compound & symmetry & case & theory & remark & result & experiment \\
\hline
ScNbOs$_{2}$ & Fm$\bar{3}$m, #225 & - & r²SCAN & - & energy above competing phases -75 meV/atom; states at Fermi level 0.12 per eV per atom & - \\
WSb$_{2}$O$_{6}$ & Pc, #7 & - & G₀W₀@r2SCAN (with r2SCAN's spin-orbit coupling added) & - & computed least direct gap by G0W0 with spin-orbit coupling 3.48 eV; computed excess of the least direct gap over the band gap by G0W0 with spin-orbit coupling 0.09 eV & - \\
scheelite-type sodium pertechnetate & - & - & HSE & - & computed band gap 4.1 eV & - \\
HgZn$_{3}$O$_{4}$ & C2, #5 & - & HSE & - & computed least direct gap 2.26 eV & - \\
Be$_{2}$Th$_{3}$Si$_{2}$O$_{4}$ & I4/mmm, #139 & - & r²SCAN & - & shear modulus 76.2 GPa; Young's modulus 192 GPa & - \\
K2TeO3 & P-3 & - & an independent-particle absorption spectrum (r2SCAN, shifted to HSE06's gap) & by direct transitions alone, 0.22 eV above the indirect gap & photon energy at which absorption reaches 1 per μm 4.98 eV & - \\
KPdAgAs2 & Cmcm, no. 63 & - & HSE & - & computed band gap 0.0 eV & - \\
zirconyl sulfate & P4/nmm, #129 & - & HSE & - & computed least direct gap 5.38 eV & - \\
ScIBr & P-1 & - & r2SCAN+rVV10 & - & volume 30 Å³/atom & - \\
Li$_{2}$RhCu & P$\bar{6}$m2, #187 & - & r²SCAN & - & density 5.80 g/cm³; energy above competing phases 49 meV/atom; cohesive energy 3.19 eV/atom; states at Fermi level 0.46 per eV per atom & - \\
boron oxide & C2, #5 & gap: HSE06, wavelength: 200, thickness: 500 & r2SCAN+rVV10 & - & computed Kane energy of the transition across the least direct gap 0.07 eV & - \\
zirconium monochloride & P$\bar{3}$m1, #164 & - & rev-vdW-DF2 & - & volume 22 Å³/atom & ZrCl (R-3m): volume 22.37 Å³/atom (diffraction) \\
LiBeP & P$\bar{6}$m2, #187 & - & HSE & - & energy of formation -0.6 eV/atom & - \\
HgGeSe$_{3}$ & C222, #21 & - & r2SCAN+rVV10 & - & density 6.23 g/cm³; energy above competing phases 29 meV/atom; cohesive energy 2.84 eV/atom & - \\
BaMgHg2 & P4/mmm & - & r2SCAN+rVV10, from the optical spectrum & - & plasma energy of the free electrons 5.56 eV & - \\
ScCoC2 & P4/nmm & - & phonons alone in PBEsol, at 300 K & - & mean free path of electrons at 300 K 25.5 nm & - \\
Cs2ZrO3 & Cmcm & - & r²SCAN & - & electronic permittivity by r2SCAN 3.38 & - \\
NaCa2AgSb2 & Pmn21 & - & r²SCAN & - & mean electron mass 0.37 m_e & - \\
KSn2I4Br & I4/mcm & - & r2SCAN+rVV10 & - & volume 36 Å³/atom & - \\
Sc2UO5F2 & P4/mmm & - & HSE & - & computed least direct gap 3.84 eV & - \\
CuSiPS & Pca2$_{1}$, #29 & - & r²SCAN & - & volume 18 Å³/atom & - \\
lanthanum oxybromide & P4/nmm, #129 & - & r²SCAN & - & electronic permittivity 4.30; lowest optical vibration 90 cm⁻¹; top vibration frequency 528 cm⁻¹ & - \\
KTlAl$_{2}$Te$_{4}$ & I$\bar{4}$, #82 & - & HSE & - & computed band gap 2.8 eV & - \\
LiBeGe & P4/nmm, #129 & - & r2SCAN+rVV10 & - & density 3.50 g/cm³; cohesive energy 3.31 eV/atom; states at Fermi level 0.236 per eV per atom & - \\